With LDA, we obtain for the (0 1 0) face of o-zirconium ruthenium phosphide (7.7 Å film) a work function φ of 4.40 eV.
Calculations on the (1 0 1) face of cupric oxide (CuO) (space group P4_2/mmc, #131) (5.0 Å film) with PBEsol yield a work function φ of 5.61 eV. As measured, CuO (C2/c) has a work function of 5.34 eV (photoemission).
Calculations on the neutral point defect v(Ge) in a sheet of GeSSe (under -1% of biaxial strain in its plane, 36-atom cell) with HSE06 yield a work function φ of 5.45 eV.
Calculations on a (10-10) surface slab of indium phosphide (InP) (about 10 Å thick) with PBE yield a work function φ of 5.32 eV.
With r²SCAN+rVV10, we obtain for a sheet of SnSTe (space group P3m1) (1 layer) (remark: doubtful) a work function φ of 5.00 eV.
Calculations on the point defect Nb(W) in a sheet of WSeTe (1 in 12) with WC yield a work function φ of 5.17 eV.
Calculations on a (001) film of CaSi (about 8 Å thick) with PBEsol yield a work function φ of 3.50 eV.
With RPBE, we obtain for a (001) surface slab of cobalt (Co) (about 12 Å thick, with Cu for the outermost Co) a work function φ of 3.94 eV.
With RPBE, we obtain for the (10-10) face of WTiN2 (space group P-3m1, #164) (9.9 Å film) a work function φ of 3.65 eV.
With LDA, we obtain for the (001) surface of Cu5Zn2 (space group C2/m) (11.6 Å film) a work function φ of 4.78 eV.
With revPBE, we obtain for the (10-10) face of HfTa2C3 (space group P-3m1, #164) (5.5 Å film) a work function φ of 4.06 eV.
With r²SCAN+rVV10, we obtain for the (11-20) surface of Ti4CrFe2Ni (space group R3m) (8.5 Å film) (remark: doubtful) a work function φ of 4.57 eV.
With rVV10, we obtain for the (1 0 0) face of MnP-type zirconium monotelluride (space group Pnma, #62) (11.1 Å film) a work function φ of 4.75 eV.
With PBEsol, we obtain for the (0 0 1) face of AuCd-type MoPt (19.7 Å film) a work function φ of 5.24 eV.
Calculations on the (11-20) face of diniobium carbide (Nb2C) (space group P-3m1, #164) (4.7 Å film) with PBEsol yield a work function φ of 3.48 eV.
Calculations on the (1 1 0) face of alpha-molybdenum monoboride (4.4 Å film) with PBEsol yield a work function φ of 4.76 eV.
With HSE06, we obtain for the (110) surface of ThPdSn (space group F-43m) (7.1 Å film) (remark: doubtful) a work function φ of 3.55 eV.
Calculations on a freestanding sheet of HfSTe with RPBE (remark: doubtful) yield a work function φ of 4.51 eV.
Calculations on the (0 0 1) face of orthorhombic manganese phosphide (8.8 Å film) with PBE yield a work function φ of 4.94 eV.
Calculations on the (11-20) face of TiP-type HfAs (space group P6_3/mmc, #194) (5.6 Å film) with PBEsol yield a work function φ of 4.16 eV.
Calculations on a sheet of TaWSe4 (space group Cm) (1 layer) with r²SCAN+rVV10 yield a work function φ of 5.46 eV.
With revPBE, we obtain for the (1 0 0) face of FeB-type YPt (10.4 Å film) a work function φ of 2.36 eV.
With LDA, we obtain for a (100) film of TaTiSi2 (about 10 Å thick (on the ordered crystal's own axes), with Zr for the outermost Ti) a work function φ of 4.11 eV.
With PBE, we obtain for the (11-20) face of ZnGePAs (space group R3m, #160) (6.0 Å film) a work function φ of 5.19 eV.
With PBE, we obtain for a neutral Te vacancy (next to 2 Sn and 1 Zr) in a sheet of ZrSnTe4 (36-atom cell) a work function φ of 5.11 eV.
Calculations on a freestanding sheet of TiPtSe3Te (space group Pm, #6) (2 layers) with optB88-vdW (remark: doubtful) yield a work function φ of 5.06 eV.
Calculations on the (10-10) face of TiCrAlC (space group P-3m1, #164) (10.3 Å film) with r²SCAN (remark: doubtful) yield a work function φ of 3.69 eV.
With PBEsol, we obtain for the (110) surface of TiTaSi4 (space group F222) (8.3 Å film) a work function φ of 4.29 eV.
With PBE, we obtain for the (010) surface of In2Sn (space group C2/m) (5.0 Å film) a work function φ of 4.08 eV.
Calculations on the (11-20) face of ZrTiN2 (space group R-3m, #166) (6.2 Å film) with LDA yield a work function φ of 3.24 eV.
With PBEsol, we obtain for a (110) surface slab of LiRuGa2 (about 11 Å thick) a work function φ of 4.30 eV.
With PBE+D3(BJ), we obtain for a sheet of 4H-NbSe2 (space group P-6m2) (4 layers) (remark: doubtful: the result may have an error that comes from the set-up or the analysis) a work function φ of 5.56 eV. In experiments on NbSe2 (P63/mmc), the work function is 5.9 eV.